formula	space group	case	theory	remark	result	experiment
Si2P2O	Cmc21	-	GGA-PBE	-	formation enthalpy -0.80 eV atom⁻¹	-
lautite (CuAsS)	-	+2.25% biaxial strain in the (001) plane	GGA-PBEsol	-	mean density of states in a window of roughly ±0.4 eV centred on E_F 0.125 states/eV per atom; elastic strain energy 5.205 meV/atom; mean in-plane stress σ_∥ (positive = tensile) 1.990 GPa	-
grattarolaite (Fe3PO7)	-	+1.2% biaxial strain in the (0001) plane	LDA+U	not the ground state	magnetic moment per atom 1.36 μB/atom	-
vacancy-ordered double perovskite Cs2PtI6	-	-	GGA-PBEsol	-	ρ 5.652 g/cc; average nearest-neighbour interatomic distance 2.968 angstrom; lattice constant a 11.28 angstrom; mean bond length between the Pt site and its 6 nearest neighbours 2.676 angstrom	a = 11.158 Å (diffraction)
TiZr2O6	Immm, No. 71	at 3 GPa	rigid-ion Morse (force field)	-	average volume per atom 10.6 Å³ per atom	-
ordered Sn0.125Ge0.875	R3m, No. 160	-1.5% biaxial strain in the (0001) plane	MACE-MPA-0 (machine-learned potential)	-	average volume per atom 24.3 Å³ per atom	-
wurtzite AlP	P63mc, No. 186	at 1 GPa	GGA-PBEsol	-	static ε_r 10.6	AlP (F-43m) at ambient pressure: static permittivity 9.8 (300 K)
B2 LuAu	Pm-3m, No. 221	-	GGA-PBE	-	mean density of states in a window of roughly ±0.2 eV centred on E_F 0.492 states/eV per atom; mean Fermi speed 7.163 10⁵ m/s	-